Computed values

r2SCAN+rVV10 run on Ni2K3P2 [C2/m, No. 12] finished: cell volume per atom = 23.4 Å³ per atom
r2SCAN run on Sr2CeTa2N6 [I4/mmm] finished: cell volume per atom = 14.9 Å³ per atom
r2SCAN run on K2B2TeO6 [R-3m, No. 166] finished: cell volume per atom = 13.3 Å³ per atom
r2SCAN+rVV10 run on sulfur monobromide (S2Br2) [Aea2, No. 41] finished: cell volume per atom = 28.6 Å³ per atom [expt.: volume = 30.02 Å³/atom (diffraction)]
r2SCAN+rVV10 run on vacancy-ordered double perovskite cesium palladium(IV) bromide [Fm-3m, No. 225] finished: cell volume per atom = 32.7 Å³ per atom
PBEsol run on strontium metavanadate (SrV2O6) [C2/m, No. 12] finished: cell volume per atom = 16.3 Å³ per atom [expt.: SrV2O6 (Pnma): volume = 12.49 Å³/atom (diffraction)]
r2SCAN+rVV10 run on Ruddlesden–Popper Zr2Sr3O7 [Cmc21, No. 36] finished: cell volume per atom = 14.7 Å³ per atom
r2SCAN+rVV10 run on Li3Br3Cl2O4 [C2, No. 5] finished: cell volume per atom = 20.1 Å³ per atom
r2SCAN+rVV10 run on tetragonal BiLaOS2 finished: cell volume per atom = 22.7 Å³ per atom
r2SCAN run on PbLi10Si2O10 [C2/m, No. 12] finished: cell volume per atom = 9.8 Å³ per atom
r2SCAN+rVV10 run on TaO2(ClO2) [P1] finished: cell volume per atom = 14.6 Å³ per atom
r2SCAN+rVV10 run on Ba2PdP3 [P21/c] finished: cell volume per atom = 24.8 Å³ per atom
r2SCAN run on CdNa2GeO4 [Pmn21, No. 31] finished: cell volume per atom = 14.4 Å³ per atom
r2SCAN+rVV10 run on Rh2Lu Laves phase finished: cell volume per atom = 16.8 Å³ per atom [expt.: volume = 17.04 Å³/atom (diffraction)]
r2SCAN run on CdCaLi [Imma, No. 74] finished: cell volume per atom = 25.2 Å³ per atom
r2SCAN run on strontium metatantalate (SrTa2O6) [Pnma, No. 62] finished: cell volume per atom = 13.2 Å³ per atom [expt.: volume = 13.12 Å³/atom (diffraction)]
HSE06 run on lead monosulfide (PbS) [P63/mmc, No. 194] finished: cell volume per atom = 26.9 Å³ per atom [expt.: PbS (Fm-3m): volume = 25.91 Å³/atom (150 K, diffraction)]
r2SCAN run on ScGeAsS2 [Pmn21, No. 31] finished: cell volume per atom = 22.3 Å³ per atom
r2SCAN run on Sc2CSb [P63/mmc, No. 194] finished: cell volume per atom = 18.0 Å³ per atom
r2SCAN run on NaLiCrO4 [Imma] finished: cell volume per atom = 11.1 Å³ per atom
r2SCAN run on B8S15 [Cm, No. 8] finished: cell volume per atom = 33.6 Å³ per atom
rev-vdW-DF2 run on LiScC2N4 [C2/m, No. 12] finished: cell volume per atom = 11.3 Å³ per atom
r2SCAN run on CaReH8 [Imm2] finished: cell volume per atom = 8.2 Å³ per atom
r2SCAN run on RbY(SeO3)2 [Pnma] finished: cell volume per atom = 17.6 Å³ per atom [expt.: volume = 17.33 Å³/atom (298 K, diffraction)]
r2SCAN+rVV10 run on CdCa2As2 [Cmc21, No. 36] finished: cell volume per atom = 25.1 Å³ per atom [expt.: volume = 25.44 Å³/atom (296 K, diffraction)]
r2SCAN run on trisodium niobate (Na3NbO4) [I-43m, No. 217] finished: cell volume per atom = 12.1 Å³ per atom [expt.: Na3NbO4 (C2/m): volume = 12.25 Å³/atom (300 K, diffraction)]
r2SCAN run on RePCl [P21/c, No. 14] finished: cell volume per atom = 18.8 Å³ per atom
r2SCAN run on CuPd2H2 [I4/mmm, No. 139] finished: cell volume per atom = 9.4 Å³ per atom
r2SCAN+rVV10 run on Bi4PbHg3Li2 [P4mm, No. 99] finished: cell volume per atom = 26.3 Å³ per atom
r2SCAN+rVV10 run on SnSbTe4 [P-3m1] finished: cell volume per atom = 32.5 Å³ per atom
r2SCAN+rVV10 run on Cs2GeCl4 [Fmm2] finished: cell volume per atom = 33.9 Å³ per atom
r2SCAN run on Be2AuHf2 [I4/mmm, No. 139] finished: cell volume per atom = 16.2 Å³ per atom